First-principles data

Al₃B₅Sb₈ (space group P3m1, trigonal)
functional: revPBE+D3(BJ)
DOS within ~0.4 eV of E_F: 0.372 states/eV per atom

NbSiC2 (space group P63mc)
functional: r2SCAN
formation energy: -0.1 eV per atom

Ge3STe2 (space group I4/mmm)
functional: LDA
volume per atom: 23 Å^3/atom

TiSnSi₂O₈ (space group P3, trigonal)
functional: HSEsol
calculated E_g^dir: 5.321 eV

IrCoNi₂Si₄ (space group Pm, monoclinic), biaxial ε_∥ = -1.2%, (001) plane
functional: PBEsol
cell length a: 5.184 Å
length of lattice vector b: 3.205 Å
unit-cell parameter c: 5.884 Å
calculated density: 8.168 g/cm^3
average nearest-neighbor distance: 2.285 Å
d_min(Si–first shell): 2.239 Å

ScInN₂ (space group P4/mmm, tetragonal), +0.5% strain applied along the [110] axis
functional: LDA
lowest optical phonon frequency at Γ (imaginary shown as negative): 146.1 1/cm

BaSr₂Nb₃O₉ (space group P4/mmm, tetragonal), biaxial ε_∥ = +0.8%, (110) plane
functional: PBE
direction-averaged in-plane stress σ_ip (positive for tension): 2.274 GPa

tetragonal yttrium niobate, under 5 GPa pressure
functional: PET-OMAD-S (machine-learned potential)
volume per atom: 12 Å^3/atom
lab value: YNbO4 (C2/c) at ambient pressure: volume 12.36 Å³/atom (diffraction)

TiPtSe₄ (space group P2/m, monoclinic), fixed HfPtSe₄ cell
functional: r2SCAN+D3(BJ)
average nearest-neighbor distance: 2.543 Å
average distance from the Ti site to its 6 nearest neighbors: 2.583 Å

2H-copper gallium oxide (space group P6₃/mmc, hexagonal)
functional: PET-OMAD-S (machine-learned potential)
VRH shear modulus G: 55.49 GPa
polycrystalline Young's modulus (Hill): 149.4 GPa
elastic modulus C11: 234.6 GPa
elastic modulus C12: 87.87 GPa
elastic modulus C13: 102.4 GPa
elastic modulus C33: 487.0 GPa

TiNbC₂ (space group P4/mmm, tetragonal), under 3 GPa pressure
functional: PBE
volumetric strain: -1.053 %

thortveitite-type magnesium pyroarsenate (space group C2/m, monoclinic), uniaxial strain ∥ [100]: +2%, transverse dimensions constant
functional: PBE
remark: doubtful
direction-averaged hole mass m_h (harmonic mean): 2.756 m_0

RuAl₂ (space group I4/mmm, tetragonal), biaxial ε_∥ = +1%, (001) plane
functional: MACE-MPA-0 (machine-learned potential)
volume per atom: 14 Å^3/atom

Sr₂LaTaP₄ (space group C2/m, monoclinic)
functional: PBE
average distance from the P site to the atoms in its nearest-neighbour shell: 2.622 Å

InAlPSb (space group P3m1, trigonal), fixed InAlAsSb cell
functional: PBEsol
elastic modulus C44: 22.86 GPa
Voigt-Reuss-Hill Poisson ratio ν_VRH: 0.245
isotropic aggregate V_P: 4.411 km s⁻¹
transverse elastic wave velocity in the polycrystal: 2.564 km s⁻¹
Debye temperature from elastic constants: 276.7 K

rubidium auride (RbAu) (space group Pm3̄m, cubic)
functional: LDA
volume per atom: 30 Å^3/atom
lab value: volume 34.64 Å³/atom (diffraction)